formula, symmetry, system, measured, functional, remark, result
"Si: silicon with 1 Sb added and 3 Si removed, in charge state +1, structure 75b9d1", -, -, -, our DFT code (PBEsol), -, energy relative to the starting structure 0.54 eV
tetragonal Pd2 Pu1 Si2, "I4/mmm, #139", -, -, r²SCAN, -, density ρ 9.87 g/cm³; E_hull (compound itself excluded from the hull) -65 meV per atom; cohesive energy of the solid 4.99 eV/atom; total DOS at the Fermi energy 0.85 per eV per atom
L12 PdCu3, "Pm-3m, #221", -, volume 12.56 Å³/atom (diffraction), PBE, -, V/N 12.9 Å³ per atom
Pd2B2O, I4/mmm, (112) surface, -, PBE, -, specific surface energy 0.96 J/m²
orthorhombic Po6 Si1 Zn4, "C222, #21", -, -, r2SCAN+rVV10, -, V/N 31.9 Å³ per atom
tetragonal Ru1 Si1 Tm1 (001) surface, "P4/nmm, #129", -, -, RPBE, -, ΔE_N (RPBE) -1.12 eV
"C: diamond with 1 S, 2 Si and 1 H added, and 3 C removed, in charge state −1, structure d32ae6", -, -, -, r²SCAN, -, energy relative to the starting structure -1.31 eV
rhombohedral Ba4 Li3 P2 Si1 (0001) surface, "R3m, #160", -, -, r²SCAN, "on the first side of (0001), nearest to Li and Si", r2SCAN activation energy for N2 dissociation from the gas phase 0.76 eV; dissociation barrier of adsorbed N2 (r2SCAN) 1.16 eV; r2SCAN transition-state energy for N2 dissociation 0.76 eV; r2SCAN final-state (FS) energy of N2 split into neighbouring adsorbates -0.64 eV
rocksalt CdSe, -, -, CdSe (P63mc): volume 28.05 Å³/atom (diffraction), r²SCAN, -, V/N 23.0 Å³ per atom
"GaP with Be impurities at 10^17 cm⁻³, grown at 1000 °C under conditions corresponding to 0.65 on a scale from anion-poor (0) to anion-rich (1)", -, -, -, VASP (PBEsol with hybrid band edges), "in holes, at the solubility limit", base-10 logarithm of the doping limit per cm³ 19.28
TiNiSi-type TiPtGe, -, -, -, r²SCAN, -, V/N 15.6 Å³ per atom
Ag(100)|MgO|MgO|NiO at +0.6% strain, -, -, -, VASP (PBE+U), -, WF 3.72 eV; ordering energy 45.2 meV; work of separation 0.406 J/m²
InIO5, C2/m, -, -, HSE06+D3, -, V/N 14.2 Å³ per atom
CsNO2, Cm, -, -, r2SCAN+rVV10, -, net magnetic moment μ 0.00 μB/atom
Ba2AuO2I, C2/m, -, -, HSE06, -, computed band gap 3.30 eV
FeSi2, C2/m, -, "FeSi2 (β, Cmce): density 4.93 g/cm³ (300 K)", r²SCAN, -, density ρ 5.15 g/cm³; E_hull (compound itself excluded from the hull) 136 meV per atom; cohesive energy of the solid 4.81 eV/atom; total DOS at the Fermi energy 0.33 per eV per atom
LiTiTe2, P-3m1, -, -, r2SCAN+rVV10, the magnetic order is undecided, net magnetic moment μ 0.25 μB/atom
hexagonal YGaO3, "P6_3cm, #185", -, -, r²SCAN, -, density ρ 5.58 g/cm³; E_hull (compound itself excluded from the hull) 38 meV per atom; cohesive energy of the solid 6.09 eV/atom
"HF with O=C(O)C(F)(F)Cl as an additive (temperature 170 °C, pressure 15000 Pa)", -, -, -, "PySCF (B3LYP, small basis)", "the pressure is the additive's, beside 1,000 Pa of HF", additive-assisted fraction of the nitride etch rate 0.99; E(TS) on oxide with the co-reactant 0.07 eV; common logarithm of the nitride etching rate in nanometres per minute -0.73; base-10 logarithm of the selectivity for nitride 4.73
orthorhombic B1 Ba2 O5 Sc1, "Pnma, #62", -, -, "a learned potential, on a structure that the potential relaxed and DFT didn't", -, "volume after relaxation with a machine-learning interatomic potential instead of DFT 13.77 Å³ per atom; formation energy from a machine-learning potential on its own relaxed structure without DFT relaxation -3.333 eV/atom; machine-learned force field energy above the hull of competing phases (MLFF-optimised geometry, not optimised by DFT) 34 meV per atom"
La3Tl5, Cmcm, -, -, PBE, -, computed band gap 0.00 eV
"substitutional carbon complex at sites B(0,-1), B(0,0), N(0,-1) and N(0,0) in hexagonal boron nitride under an applied strain of (+3%, +3%)", -, -, -, our DFT code (HSE06), -, ZPL 2.870 eV; HR factor S 2.10; Δμ 0.839 D; triplet energy ET 2.16 eV
cubic Rh1 Sb1 Zr1, "F-43m, #216", -, -, r2SCAN+rVV10, -, density ρ 8.48 g/cm³; cohesive energy of the solid 6.00 eV/atom
tetragonal Ir2 Si2 Tb1 (001) surface, "I4/mmm, #139", -, -, RPBE, -, dissociation barrier of adsorbed N2 (RPBE) 0.56 eV; non-dissociative N2 adsorption energy with the RPBE functional -0.32 eV; dissociative chemisorption energy of N2 with fragments on neighbouring sites at the RPBE level -2.20 eV